trigonal barium silicide [P$\bar{3}$m1, no. 164], at a pressure of 6 GPa by PET-OMAD-S (machine-learned potential) -> atomic volume 22.3 Å³ per atom [experiment: BaSi2 (P-3m1) at ambient pressure: volume 25.20 Å³/atom (diffraction)]
tetragonal Ag1 Ga1 Pd2 Sr1 [I$\bar{4}$m2, no. 119] by HSE -> calculated band gap 0.00 eV
Ta2O5 [Cmmm], +2.4% biaxial strain in the (010) plane, other dimensions held by DD-RSH-CAM -> calculated smallest direct gap 4.741 eV [experiment: unstrained Ta2O5 (Amm2): band gap 4.0 eV (powder, diffuse reflectance)]
tetragonal Ca1 Cs1 P1 [P4/nmm, no. 129], at a pressure of 8 GPa by GGA-PBEsol (remark: doubtful) -> mean clamped-ion dielectric constant 6.827, direction-averaged n(0) 2.613
hexagonal Si1 Ti1 Zr1 [P$\bar{6}$2m, no. 189] by PBEsol+DMFT -> largest screened d-shell local moment in the paramagnetic phase 0.133 Bohr magnetons, largest unscreened (instantaneous) d-shell local moment 1.631 Bohr magnetons, effective mass enhancement 1.106
rhombohedral In1 S1 Se1 Ti1 [R3m, no. 160], lattice fixed to that of ZrInSeS by SevenNet-0 (machine-learned potential) (remark: without LO-TO splitting) -> maximum zone-center phonon frequency (no LO-TO splitting) 263 1/cm
tetragonal C1 Hf2 In1 Ti1 [P4/mmm, no. 123] by r²SCAN -> wavenumber of the lowest-lying optical phonon at the Brillouin zone centre (negative if imaginary) 125.3 1/cm
Na2HgO2 [I4/mmm], -0.5% uniaxial strain along [100] by PBEsol+D3 -> elastic strain energy 0.083 meV atom⁻¹, uniaxial tensile stress (negative in compression) -0.372 GPa
BaAg2Br8 [I422], -1% uniaxial strain along [110] by r²SCAN50+SOC (remark: doubtful: it relaxed to a cell whose proportions differ from the given one's by over 8%) -> elastic strain energy 0.234 meV atom⁻¹, uniaxial tensile stress (negative in compression) -0.222 GPa
monoclinic B1 Cs3 O1 S2 [Pm, no. 6] by HSE (remark: doubtful: it includes the strain energy of another functional's geometry) -> mixing enthalpy with respect to P63/m Cs$_3$BO$_3$ and P63/m Cs$_3$BS$_3$ -2.679 meV atom⁻¹
orthorhombic Al5 Cu3 [Pmm2, no. 25] by GGA-PBEsol -> electron-phonon mass enhancement parameter λ 0.370, electronic MFP λ$_e$ (T = 300 K) 13.51 nm
tetragonal Nb1 Re4 [I4/mmm, no. 139] by SevenNet-0 (machine-learned potential) -> atomic volume 15.7 Å³ per atom
orthorhombic Ag3 Al1 Zn2 [Cmmm, no. 65] by HSE03 -> atomic volume 16.1 Å³ per atom
rock-salt TaC [Fm-3m], -1% biaxial strain in the (110) plane by GGA-PBEsol -> atomic volume 10.8 Å³ per atom [experiment: unstrained TaC (Fm-3m): volume 11.04 Å³/atom (diffraction)]
monoclinic ordered Cs$_{1.5}$K$_{0.5}$LiP [Pm, no. 6], under +1.12% shear between [001] and [010] by BEEF-vdW -> calculated band gap 0.99 eV
hexagonal Al3 Ir2 Ni1 Ti3 [P$\bar{6}$2m, no. 189], biaxially strained by +4.5% in the (0001) plane by GGA-PBEsol -> wavenumber of the lowest-lying optical phonon at the Brillouin zone centre (negative if imaginary) 79.90 1/cm
tetragonal O1 Tl1 [I4/mmm, no. 139] by PBEsol+D3 -> calculated band gap 0.00 eV
tetragonal Al1 Au2 Mg1 [P4/mmm, no. 123] by HISS+SOC -> atomic volume 16.4 Å³ per atom
hexagonal La2 O1 [P6$_3$mc, no. 186] by GGA-PBEsol -> wavenumber of the lowest-lying optical phonon at the Brillouin zone centre (negative if imaginary) 17.30 1/cm
Hf$_2$CSe MAX phase by SevenNet-0 (machine-learned potential) -> bulk elastic modulus 149 GPa
orthorhombic As1 B2 In2 N3 [Pmm2, no. 25] by GGA-PBEsol -> wavenumber of the lowest-lying optical phonon at the Brillouin zone centre (negative if imaginary) -186.2 1/cm
Pb3ZnS2Te2 [R3m] by LDA -> calculated band gap 0.60 eV
AcCuOTe [P4/nmm] by HISS -> wavenumber of the lowest-lying optical phonon at the Brillouin zone centre (negative if imaginary) 39.62 1/cm
trigonal C5 Ge1 Si5 Sn1 [P3m1, no. 156], biaxially strained by +1.6% in the (0001) plane by PET-MAD-S 1.6 (machine-learned potential) -> wavenumber of the lowest-lying optical phonon at the Brillouin zone centre (negative if imaginary) 81.65 1/cm